Computed values

rhombohedral ZnSiN2 (space group R3m, no. 160), +1.5% biaxial strain in the (0001) plane, other dimensions held; PBE0@PBE; calculated VBM–CBM gap 2.6 eV
cubic ordered Al0.25Ga0.75N (space group P-43m, no. 215); HSE06; calculated VBM–CBM gap 3.5 eV [measured: Al0.25Ga0.75N (alloy, amorphous): optical gap = 4.1 eV (film, from transmission cutoff near 300 nm, UV-visible transmission)]
tetragonal NaSb (space group P4/mmm, no. 123), +2% biaxial strain in the (001) plane; r2SCAN; calculated VBM–CBM gap 0.0 eV [measured: unstrained NaSb (P21/c): band gap = 0.82 eV]
monoclinic ordered SnS1.5Se0.5 (space group Cm, no. 8), +0.75% biaxial strain in the (100) plane; PBEsol+D3(BJ); calculated VBM–CBM gap 0.8 eV
monoclinic Cd3Se3O10 (space group P2_1, no. 4); PBE0@PBE; calculated VBM–CBM gap 5.7 eV [measured: band gap = 4.39 eV (298 K, UV-vis diffuse reflectance)]
GeS, sheet; HSE06@PBE; calculated VBM–CBM gap 1.9 eV
antiperovskite Ca3NSb, on the lattice of Ca3NBi; LDA; calculated VBM–CBM gap 0.3 eV
β-Li3PO4 (space group Pmn21), -1.5% biaxial strain in the (100) plane; HSE06@PBE; calculated VBM–CBM gap 7.8 eV [measured: unstrained Li3PO4 (γ, Pnma): band gap = 8.0 eV (single crystal)]